Computed values

| compound | symmetry | system | method | result | measured |
|---|---|---|---|---|---|
| Ge2SiN4 | Pm, No. 6 | -1% axial strain in the [010] direction | DFT (LDA) | cell length a 7.870 Å; b lattice parameter 2.977 Å; cell length c 7.881 Å; density 4.755 g/cm³; average distance from each atom to its closest neighbor 1.771 Å; shortest N–neighbor distance in the first coordination shell 1.733 Å | - |
| RbFeTe2 | C2/c, No. 15 | +1.5% equibiaxial strain in (100) | DFT-PBE | cell length a 7.931 Å; b lattice parameter 13.21 Å; cell length c 6.071 Å; density 4.486 g/cm³; average distance from each atom to its closest neighbor 2.854 Å; shortest Rb–neighbor distance in the first coordination shell 3.769 Å | - |
| LiAlS2 | P3m1, No. 156 | - | DFT-PBEsol | cell length a 3.754 Å; cell length c 6.389 Å; density 2.088 g/cm³; average distance from each atom to its closest neighbor 2.229 Å; shortest S–neighbor distance in the first coordination shell 2.129 Å; maximum distance from S to its first-shell neighbors 2.571 Å | - |
| Zn4S3Se | P3m1 | at 1.5 GPa | DFT-PBEsol | cell length a 3.810 Å; cell length c 12.49 Å; density 4.617 g/cm³; average distance from each atom to its closest neighbor 2.319 Å; shortest S–neighbor distance in the first coordination shell 2.302 Å; maximum distance from S to its first-shell neighbors 2.323 Å | - |
| BaPd2PSb | P4mm, No. 99 | - | DFT-PBE | cell length a 4.408 Å; cell length c 6.141 Å; density 6.999 g/cm³; average distance from each atom to its closest neighbor 2.706 Å; shortest Sb–neighbor distance in the first coordination shell 2.718 Å; maximum distance from Sb to its first-shell neighbors 2.757 Å | - |
| La2RuAlO6 | I4/m, No. 87 | - | DFT-PBE | cell length a 5.489 Å; cell length c 7.882 Å; density 7.019 g/cm³; average distance from each atom to its closest neighbor 2.037 Å | - |
| SrSc2PbO6 | P4/mmm, No. 123 | under 6 GPa | DFT-PBEsol | cell length a 4.027 Å; cell length c 8.081 Å; density 6.091 g/cm³; average distance from each atom to its closest neighbor 2.176 Å; shortest Pb–neighbor distance in the first coordination shell 2.848 Å; maximum distance from Pb to its first-shell neighbors 2.920 Å | - |
| Li3Ag3PAs | P3m1, No. 156 | +1% axial strain in the [0001] direction | DFT-PBEsol | cell length a 4.381 Å; cell length c 7.895 Å; density 5.698 g/cm³; average distance from each atom to its closest neighbor 2.581 Å; shortest Ag–neighbor distance in the first coordination shell 2.532 Å; maximum distance from Ag to its first-shell neighbors 2.951 Å | - |
| Li2FeP2S6 | P312, No. 149 | - | DFT-PBEsol | cell length a 5.929 Å; cell length c 6.465 Å; density 2.734 g/cm³; average distance from each atom to its closest neighbor 2.181 Å | - |
| NiAs-type TiS | - | - | DFT (LDA) | cell length a 3.183 Å; cell length c 6.348 Å; density 4.765 g/cm³; average distance from each atom to its closest neighbor 2.428 Å; shortest Ti–neighbor distance in the first coordination shell 2.428 Å; maximum distance from Ti to its first-shell neighbors 2.428 Å | a = 3.305, c = 6.36 Å, density 4.46 g/cm³ |
| GeSi5N8 | Pm, No. 6 | +1% equibiaxial strain in (010) | DFT-PBEsol | cell length a 7.755 Å; b lattice parameter 2.927 Å; cell length c 7.778 Å; density 3.523 g/cm³; average distance from each atom to its closest neighbor 1.751 Å; shortest Si–neighbor distance in the first coordination shell 1.731 Å | - |
| Ba4SrMn5O15 | P4/mmm, No. 123 | - | PBE+U | cell length a 3.932 Å; cell length c 20.44 Å | - |
| GeSi2N4 | Cc, No. 9 | -0.5% equibiaxial strain in (010) | DFT-PBE | cell length a 6.568 Å; b lattice parameter 9.452 Å; cell length c 5.711 Å; density 4.225 g/cm³; average distance from each atom to its closest neighbor 1.764 Å; shortest Ge–neighbor distance in the first coordination shell 1.839 Å | - |
| O3-NiO2 | - | - | PBE+D3(BJ) | cell length a 2.811 Å; density 4.580 g/cm³; average distance from each atom to its closest neighbor 1.877 Å; shortest Ni–X distance (X any atom) 1.877 Å | - |
| Ti3AlO6 | R3, No. 146 | - | DFT-PBEsol | cell length a 4.991 Å; cell length c 13.66 Å; density 4.504 g/cm³; average distance from each atom to its closest neighbor 1.937 Å | - |
| InCu7O4 | C2/m, No. 12 | - | DFT-PBEsol | cell length a 6.283 Å; b lattice parameter 5.913 Å; cell length c 9.129 Å; density 6.221 g/cm³; average distance from each atom to its closest neighbor 1.877 Å; interaxial angle β in the conventional cell 101.0 ° | - |
| Au3Ag2In2Bi3 | C2/m, No. 12 | - | DFT-PBEsol | cell length a 14.34 Å; b lattice parameter 4.389 Å; cell length c 10.33 Å; density 11.67 g/cm³; average distance from each atom to its closest neighbor 2.820 Å; interaxial angle β in the conventional cell 133.3 ° | - |
| HfNb2N3 | I4/mmm, No. 139 | +2% axial strain in the [001] direction | DFT-PBEsol | cell length a 3.113 Å; cell length c 13.61 Å; density 10.23 g/cm³; average distance from each atom to its closest neighbor 2.194 Å; shortest N–neighbor distance in the first coordination shell 2.190 Å; maximum distance from N to its first-shell neighbors 2.417 Å | - |
| N-melilite La2Si3N4O3 | - | - | DFT-PBE | cell length a 7.828 Å; cell length c 5.166 Å; density 4.890 g/cm³; average distance from each atom to its closest neighbor 1.827 Å | a = 7.89, c = 5.11 Å |
| Hf2Ta3C5 | R-3m, No. 166 | -1% equibiaxial strain in (0001) | DFT-PBEsol | cell length a 3.148 Å; cell length c 39.30 Å; density 14.18 g/cm³; average distance from each atom to its closest neighbor 2.229 Å; shortest Ta–neighbor distance in the first coordination shell 2.219 Å; maximum distance from Ta to its first-shell neighbors 2.219 Å | - |
| SrNiCr3O8 | R-3m, No. 166 | - | PBE+U | cell length a 5.882 Å; cell length c 18.09 Å | - |
| In6N5P | P3m1, No. 156 | +1.6% equibiaxial strain in (0001) | DFT-r2SCAN | cell length a 3.691 Å; cell length c 17.69 Å; density 6.284 g/cm³; average distance from each atom to its closest neighbor 2.203 Å; shortest P–neighbor distance in the first coordination shell 2.445 Å; maximum distance from P to its first-shell neighbors 2.580 Å | - |
| TiTaW2Co12 | Amm2, No. 38 | +1.5% equibiaxial strain in (001) | DFT-PBEsol | cell length a 5.099 Å; b lattice parameter 7.207 Å; cell length c 9.956 Å; density 11.83 g/cm³; average distance from each atom to its closest neighbor 2.479 Å; shortest Ti–neighbor distance in the first coordination shell 2.483 Å | - |
| TiTa | Cmmm, No. 65 | -2.4% axial strain in the [100] direction | DFT-PBEsol | cell length a 3.152 Å; b lattice parameter 4.641 Å; cell length c 4.641 Å; density 11.19 g/cm³; average distance from each atom to its closest neighbor 2.805 Å; shortest Ti–neighbor distance in the first coordination shell 2.805 Å | - |
| CoPd2NiGe4 | Pm, No. 6 | -1.5% equibiaxial strain in (001) | DFT-PBE | cell length a 5.529 Å; b lattice parameter 3.395 Å; cell length c 6.283 Å; density 8.742 g/cm³; average distance from each atom to its closest neighbor 2.400 Å; shortest Pd–neighbor distance in the first coordination shell 2.462 Å | - |
| Ru3IrCo3 | P3m1, No. 156 | -2% axial strain in the [0001] direction | DFT-PBE | cell length a 2.685 Å; cell length c 28.44 Å; density 12.57 g/cm³; average distance from each atom to its closest neighbor 2.524 Å; shortest Ru–neighbor distance in the first coordination shell 2.511 Å; maximum distance from Ru to its first-shell neighbors 2.685 Å | - |
| SnWO5 | Pmma | -1.6% biaxial strain in the (001) plane | rev-vdW-DF2 | cell length a 3.811 Å; b lattice parameter 3.662 Å; cell length c 14.95 Å; density 6.088 g/cm³; average distance from each atom to its closest neighbor 1.894 Å; shortest O–neighbor distance in the first coordination shell 1.710 Å | - |
| CaTi4O8 | R-3m, No. 166 | - | DFT-PBEsol | cell length a 5.851 Å; cell length c 16.81 Å; density 3.593 g/cm³; average distance from each atom to its closest neighbor 2.015 Å | - |
| hedenbergite (CaFeSi2O6) | - | -1% equibiaxial strain in (100) | DFT-PBEsol | cell length a 9.986 Å; b lattice parameter 8.746 Å; cell length c 5.127 Å; density 3.781 g/cm³; average distance from each atom to its closest neighbor 1.736 Å; shortest O–neighbor distance in the first coordination shell 1.598 Å | CaFeSi2O6 (C2/c): a = 9.843, b = 9.007, c = 5.24 Å (1.4 K, powder neutron diffraction, on the paper's own axes); unstrained CaFeSi2O6 (hedenbergite, C2/c): density 3.56 g/cm³ (specific gravity of natural mineral) |
| NaLiTaNbO6 | C2, No. 5 | -1% equibiaxial strain in (100) | DFT-PBE | cell length a 5.203 Å; b lattice parameter 9.646 Å; cell length c 5.320 Å; density 5.042 g/cm³; average distance from each atom to its closest neighbor 2.003 Å; shortest Na–neighbor distance in the first coordination shell 2.305 Å | - |
| GeBi2Te4 | - | 2D form | DFT-PBEsol | cell length a 4.289 Å; average distance from each atom to its closest neighbor 3.002 Å; thickness between the outermost atoms 10.92 Å | - |
| sigma-phase Ta2Al | - | under 5 GPa | DFT-r2SCAN | cell length a 9.822 Å; cell length c 5.150 Å; density 13.00 g/cm³; average distance from each atom to its closest neighbor 2.631 Å; shortest Al–neighbor distance in the first coordination shell 2.653 Å; maximum distance from Al to its first-shell neighbors 3.035 Å | Ta2Al (Nb2Al type, P42/mnm) at ambient pressure: a = 9.828, c = 5.232 Å; Ta2Al (P42/mnm) at ambient pressure: density 12.774 g/cm³ (X-ray) |